DFT results

Within r²SCAN+rVV10, Al$_{2}$InN$_{3}$ in P3m1 (under biaxial strain of -3% in the (0001) plane) is found to have a calculated band gap of 1.4 eV. Cu was studied in DFT-PBE, where its atomic volume equals 12 A^3/atom. Measurements on it find a volume of 11.49 Å³/atom (180 K, diffraction). Within DFT-PBEsol, CdTl2Te4 in I-4 is found to have a shear modulus (VRH average) of 12.57 GPa, an aggregate Young's modulus Y (VRH) of 32.19 GPa, an elastic tensor component C$_{11}$ of 33.10 GPa, an elastic tensor component C$_{12}$ of 18.37 GPa, an elastic tensor component C$_{13}$ of 19.89 GPa and an elastic tensor component C$_{33}$ of 37.89 GPa. Within DFT-PBEsol, Nb (at a pressure of 12 GPa) is found to have a calculated band gap of 0.0 eV. In experiments on Nb (Im-3m) at ambient pressure, the band gap is 0 eV (a metal, no gap). hexagonal HfB$_{2}$ (-1.6% [0001] uniaxial strain) was studied in DFT-PBEsol, where its average transverse strain equals 0.320 %. Within MACE-MPA-0 (machine-learned potential), NbTaC$_{2}$ in P$\bar{6}$m2 is found to have an atomic volume of 12 A^3/atom. Within WC, Ag (under biaxial strain of -3% in the (001) plane) is found to have a calculated band gap of 0.0 eV. When unstrained Ag (Fm-3m) is measured, the band gap is 0 eV (a metal, no gap). Within DFT-HSE06, half-Heusler FeNbSb (at a pressure of 3 GPa) is found to have a calculated band gap of 1.2 eV. Measurements on FeNbSb (F-43m) at ambient pressure find a band gap of 0.51 eV (at an unstated temperature, from high-temperature transport measurements). Al$_{2}$GaNSb$_{2}$ in Cm was studied in PET-MAD-S 1.6 (machine-learned potential), where its bulk modulus B$_{0}$ equals 70 GPa. RbYS2 in R-3m was studied in PET-OMAD-S (machine-learned potential), where its directionally averaged lattice thermal conductivity κ$_{L}$ at 300 K equals 4.115 W/m·K, its lattice thermal conductivity perpendicular to the c axis at 300 K equals 4.672 W/m·K, its c-axis lattice thermal conductivity at 300 K equals 3.002 W/m·K and its κ$_{l}$,avg (300 K, no isotope scattering) equals 4.151 W/m·K. YScGaN3 in P3m1 was studied in DFT-PBE, where its average electron effective mass equals 0.36 mₑ. Within PET-OMAD-S (machine-learned potential), SnPbSe$_{2}$ in R$\bar{3}$m (remark: without LO-TO splitting) is found to have a highest phonon wavenumber at q = 0 (without LO–TO splitting) of 137 cm⁻¹. Within PET-OMAD-S (machine-learned potential), cassiterite (SnO$_{2}$) is found to have an elastic tensor component C$_{44}$ of 87.45 GPa and a Hill-averaged Poisson ratio of 0.348. Measurements on it find a C44 of 103.1 GPa (single crystal, 300 K) and a Poisson's ratio of 0.29 (single crystal, Voigt-Reuss-Hill average of ultrasonic elastic constants). Within HSE06@PBE, BaS3 in P-421m is found to have a calculated E$_{g}$^dir of 2.400 eV. Measurements on BaS3 (P-421m) find an optical gap of 2.6 eV (give or take 0.1, at room temperature, from a Tauc plot of transmittance, on a polycrystalline film). Al$_{2}$BP$_{3}$ in P3m1 was studied in DFT-PBEsol, where its atomic volume equals 17 A^3/atom. AlCu$_{2}$Ru in Fm$\bar{3}$m was studied in DFT-PBEsol, where its formation energy from the elements equals 0.0 eV/atom. Zr3V in Fm-3m was studied in DFT (LDA), where its D(E) averaged from about 0.4 eV below to about 0.4 eV above E$_{F}$ equals 1.791 states/eV per atom, its near-E$_{F}$ spin polarization equals -4.20 % and its maximum local spin moment equals 1.006 μ_B. BiCs$_{3}$ in Fm$\bar{3}$m was studied in PBE+D3, where its atomic volume equals 53 A^3/atom. Ti$_{2}$HfCN$_{2}$ in P3m1 was studied in DFT-PBEsol, where its formation energy from the elements equals -1.6 eV/atom. Within DFT-r2SCAN, CuAgIrAl in P3m1 is found to have a θ$_{D}$ from elastic constants of 333.6 K. CuSc in Pm$\bar{3}$m (cell parameters taken from ScAu) was studied in SCAN, where its bulk modulus B$_{0}$ equals 59 GPa. VTaC$_{2}$ in P$\bar{3}$m1 was studied in LDA+SOC, where its formation energy from the elements equals -0.2 eV/atom. Within DFT-PBE, B1 ScSe (+1.5% [110] uniaxial strain) is found to have a calculated band gap of 0.0 eV. AlInCdO$_{4}$ in R3m was studied in DFT-PBEsol, where its θ$_{D}$ from elastic constants equals 368.3 K. T2-Al$_{2}$MgC$_{2}$ in P$\bar{3}$m1 was studied in DFT-PBEsol, where its calculated E$_{g}$^dir equals 2.892 eV. Within DFT-PBEsol, zinc-blende BP in F$\bar{4}$3m (+1% [111] uniaxial strain) (remark: without LO-TO splitting) is found to have a highest phonon wavenumber at q = 0 (without LO–TO splitting) of 809 cm⁻¹. In the lab, unstrained BP (zinc blende, F-43m) shows a highest zone-centre phonon of 794 cm⁻¹ (300 K, Raman scattering). InN (at a pressure of 20 GPa) was studied in r²SCAN+D3(BJ), where its calculated band gap equals 0.5 eV. In experiments on InN (P63mc) at ambient pressure, the band gap is 0.7 eV (photoluminescence). Within DFT-r2SCAN, cubic BAs (under biaxial strain of -2.4% in the (111) plane) is found to have an average electron effective mass of 0.30 mₑ. LuOF in R-3m was studied in DFT-PBEsol, where its formation energy from the elements equals -3.9 eV/atom. Within HSE06@PBE, Ga$_{3}$P$_{2}$As in I$\bar{4}$m2 is found to have a calculated E$_{g}$^dir of 2.167 eV. Within DFT-r2SCAN, rutile IrO$_{2}$ is found to have a D(E) averaged from about 0.2 eV below to about 0.2 eV above E$_{F}$ of 0.472 states/eV per atom, a free-carrier plasma energy averaged over all directions of 3.920 eV, a ħω_p,ab of 4.248 eV, a Drude plasma energy ħω_p along the c axis of 3.165 eV, a mean ρ$_{0}$ × λ over crystal directions of 11.96 10⁻¹⁶ Ω m² and a ρ$_{0λ}$ within the basal plane of 10.61 10⁻¹⁶ Ω m². InAg$_{2}$Au in P$\bar{3}$m1 was studied in DFT-PBEsol, where its atomic volume equals 18 A^3/atom.